Nb2Te3O11 (P21212): theory against experiment

Volume: calculated: r2SCAN meta-GGA 15.48 Å³/atom | measured: 15.03 Å³/atom (diffraction)